{"formula": "BaPbTi2S6", "sg": "#123", "case": "2/2 SL", "xc": "HSE06", "atomic volume [Å³/atom]": 21.7}
{"formula": "YSi2", "sg": "P6/mmm", "xc": "PBEsol", "atomic volume [Å³/atom]": 18.6, "measured": "volume 17.53 Å³/atom (diffraction)"}
{"formula": "Fe3CoPt2", "sg": "#10", "xc": "PBEsol+DMFT", "calculated Eg [eV]": 0.00}
{"formula": "HgCdSTe", "sg": "#160", "xc": "LDA", "atomic volume [Å³/atom]": 28.9}
{"formula": "MgGeSbAs", "sg": "#24", "case": "3/3 SL", "xc": "r2SCAN", "atomic volume [Å³/atom]": 27.8}
{"formula": "K2TiCl5", "sg": "#123", "xc": "HSE06", "magnetic moment [μB/atom]": 0.12}
{"formula": "HfTiCr4", "sg": "F-43m", "case": "1 + 1 superlattice", "xc": "HISS", "DOS near EF (about ±0.4 eV) [states/eV per atom]": 0.399, "Hill shear modulus [GPa]": 57.74, "Hill-averaged Young's modulus [GPa]": 160.0, "highest phonon frequency at q = 0 for the cell used in the calculation [1/cm]": 359.5, "Poisson's ratio (Voigt–Reuss–Hill average)": 0.386, "aggregate compressional wave velocity VP [km/s]": 5.920}
{"formula": "InVO4", "sg": "#63", "xc": "PET-OMAD-S (machine-learned potential)", "atomic volume [Å³/atom]": 13.6, "measured": "volume 13.53 Å³/atom (diffraction)"}